Compound; Space group; Case; experiment; Functional; Remark; Result
wolframite-type ScTaO4; -; (001)-oriented surface, 5.1 Å slab; -; DFT-LDA; doubtful: it includes the strain energy of another functional's geometry; surface energy per unit area 1.50 J/m2
lead tin selenide Pb4SnSe5; #139; (100)-oriented surface, 4.3 Å slab; -; GGA-PBE; -; electron affinity χ 3.13 eV
Hf1 O8 Si2 Sn1; #2; -; -; GGA-PBE; -; volume per atom 10.1 Å³ per atom
mercury telluride HgTe; -; (110) surface slab, ~12 Å thick, outermost Te replaced by Se; -; HSE06@PBE; -; electron affinity χ 4.71 eV
Bi1 Sb3 Se2 Te4; #8; 2D sheet, 2-layer stack; -; PBEsol+D3(BJ); -; computed direct band gap 0.484 eV
Ti4VN5; Immm; (001) surface, 7.4 Å film; -; r²SCAN; -; density of states within about 0.2 eV of the Fermi energy 0.672 states/eV per atom
intermetallic Na2Au; #140; (100)-oriented surface, 11.1 Å slab; -; r2SCAN+SOC; doubtful: it includes the strain energy of another functional's geometry; surface energy per unit area 0.42 J/m2
As1 Bi1 Se1 Te2; #160; 2D sheet, 2-layer stack; -; PBE+D3(BJ); -; computed direct band gap 0.568 eV
zincblende ZnTe; -; (110)-oriented surface, 6.6 Å slab; ionisation energy 5.76 eV ((110) face); GGA-PBE; -; ionization energy 5.25 eV
ordered GaSb0.75As0.25; #215; -; -; MACE-MPA-0 (machine-learned potential); -; bulk modulus B_0 50 GPa
TiSi; -; (100) film, about 13 Å thick, with Al for the outermost Si; -; GGA-PBEsol; -; computed E_gap 0.00 eV
Ge3 Si2 Sn1; #119; (100)-oriented surface, 8.1 Å film with H-terminated surfaces; -; optB86b-vdW; -; computed E_gap 0.85 eV
rock-salt HfC; Fm-3m; -; Poisson's ratio 0.17 (298 K), Debye temperature 553 K (from elastic constants, per gram-atom of alloy); WC; -; "Poisson's ratio (Hill) 0.199; polycrystalline longitudinal elastic wave velocity v_l 6.310 km/s; polycrystalline transverse sound velocity 3.869 km/s; Debye temperature from elastic constants 550.5 K"
L12 TiPt3; -; -; -; GGA-PBEsol; doubtful; density of states within about 0.4 eV of the Fermi energy 0.564 states/eV per atom
ordered Sn0.25Ge0.625Si0.125; #156; neutral interstitial hydrogen, 32-atom simulation cell, with respect to the elemental phases; -; SevenNet-0 (machine-learned potential); -; formation energy 0.69 eV
InAl3P4; P3m1; (11-20) surface, 7.9 Å film; -; PET-OMAD-S (machine-learned potential); -; surface energy per unit area 0.81 J/m2
silver oxide Ag2O3; #43; (010)-oriented surface, 12.9 Å slab; -; GGA-PBE; -; "mean nearest-neighbor separation 1.992 Å; extent of the slab's atomic coordinates along the surface normal 11.69 Å; shortest nearest-neighbor distance 1.963 Å"
ordered Ge1.5Si1.5N4; #174; neutral missing nitrogen atom (next to 3 Si), 28-atom simulation cell, with respect to the elemental phases; -; GGA-PBEsol; doubtful; formation energy 5.51 eV
barium silver tin sulfide BaAg2SnS4; #23; (010)-oriented surface, 3.6 Å slab; -; GGA-PBEsol; -; ionization energy 5.87 eV
zincblende CuBr; -; (110)-oriented surface, 11.9 Å slab; -; RPBE; -; ionization energy 5.25 eV
As1 Ga3 Sb2; #44; (010)-oriented surface, 12.9 Å slab; -; GGA-PBE; -; electron affinity χ 4.23 eV
HfZrNbN3; Imm2; (010) surface, 6.8 Å film; -; PET-MAD-S 1.6 (machine-learned potential); -; surface energy per unit area 1.33 J/m2
alpha-Ta2C; -; vanadium incorporated on the tantalum sublattice, 1/18 substitution; -; GGA-PBEsol; -; "length of lattice vector a 3.087 Å; c 4.907 Å; average bond length at the dopant site (3 nearest neighbors) 2.098 Å; change in average atomic volume -1.001 %"
ordered W0.5Mo0.5S2; -; 2D sheet; -; rSCAN; doubtful: the gap is so narrow that the bands may be crossed or inverted; computed E_gap 0.04 eV
L10 PdAu; -; -; -; r²SCAN; -; bulk modulus B_0 170 GPa
Ge2 O6 Ti1; #5; (001)-oriented surface, 5.9 Å slab; -; GGA-PBE; -; surface energy per unit area 1.43 J/m2
molybdenum boride MoB4; #71; neutral missing boron atom, 25-atom host supercell; -; DFT-LDA; doubtful: the average over energy may be far from the value at the Fermi level itself, and can even change the other way; density of states within about 0.4 eV of the Fermi energy 0.234 states/eV per atom
α-Co; #194; (0001)-oriented surface, 4.0 Å slab; work function 5.2 eV (single crystal, (0001) face, angle-resolved photoemission); GGA-PBEsol; -; workfunction 5.15 eV
SrTaNO2; C2/m; neutral O vacancy (site 4 of 4), 40-atom cell; -; GGA-PBEsol; -; "average outward relaxation of the first-neighbor shell around the defect -0.026 Å; max. displacement of host atoms 0.263 Å"
tungsten niobium rhenium sulfide W2NbReS8; -; 2D sheet; -; GGA-PBE; -; ionization energy 5.80 eV
copper zinc selenide CuZnSe2; #160; gallium incorporated on the copper sublattice, 1/7 substitution; -; GGA-PBE; -; ΔE_sub -1.69 eV
As1 I1 Mg2; #156; (11-20)-oriented surface, 8.2 Å slab; -; HSE06@PBE; -; ionization energy 5.32 eV